Simulation summary

HfGe2SiO8 [P3] (+1.2% biaxial strain in the (0001) plane) was studied in HSE06@PBE, where its computed min. direct gap equals 5.331 eV.

In the lab, SnO2 (P42/mnm) shows a volume of 11.91 Å³/atom (diffraction). scrutinyite-type tin dioxide was studied in PBE, where its cell volume per atom equals 12 Å³ per atom.

Within MACE-MPA-0 (machine-learned potential), LaSbSc2O6 [R32] is found to have a cell volume per atom of 13 Å³ per atom.

TiZrBa2O6 [P4/mmm, No. 123] (-2.4% equibiaxial strain in (001)) was studied in PBEsol, where its length of lattice vector a equals 5.626 Å, its unit-cell edge length c equals 4.176 Å, its ρ equals 6.405 g/cm³, its average nearest-neighbor distance equals 2.147 Å, its d_min(Zr–first shell) equals 2.054 Å and its longest center-to-vertex distance in the Zr coordination polyhedron equals 2.088 Å.

NbHf2O6 [P-3m1, No. 164] (uniaxially strained by -3.6% along [0001]) was studied in PW91 (remark: doubtful: the average over energy may be far from the value at the Fermi level itself, and can even change the other way), where its near-Fermi-level density of states (DOS, window half-width ≈ 0.2 eV) equals 0.716 states/eV per atom.

Within HSE06@PBE, ordered Hf0.5Zr0.5O2 [P21/c, No. 14] (+2.25% [001]/[010] shear strain) is found to have a computed min. direct gap of 5.739 eV.

Yb2Ti2O7 [Fd-3m] was studied in PBEsol, where its ⟨ε_∞⟩ equals 6.014, its orientationally averaged refractive index in the long-wavelength limit equals 2.452 and its double refraction (n_e − n_o) equals 0.000.

InSc2AlN4 [P-4m2] (-2.25% uniaxial strain along [100], other dimensions held) was studied in PBE, where its average nearest-neighbor distance equals 2.040 Å, its d_min(Al–first shell) equals 1.940 Å and its longest center-to-vertex distance in the Al coordination polyhedron equals 1.962 Å.

ZrTi4N5 [Immm] (+2% biaxial strain in the (001) plane) was studied in r2SCAN, where its longest center-to-vertex distance in the N coordination polyhedron equals 2.230 Å and its strain along the (001) plane normal equals -1.192 %.

SiGa [I-4m2, No. 119] was studied in LAK, where its computed bandgap equals 0.0 eV.

Within MS2, InBNAs [P3m1, No. 156] is found to have a computed bandgap of 0.0 eV.

Within PBE, ordered Cd0.5Zn0.5O [Cm, No. 8] (+1.5% equibiaxial strain in (001)) is found to have a longest center-to-vertex distance in the O coordination polyhedron of 2.268 Å and a strain along the (001) plane normal of -1.779 %.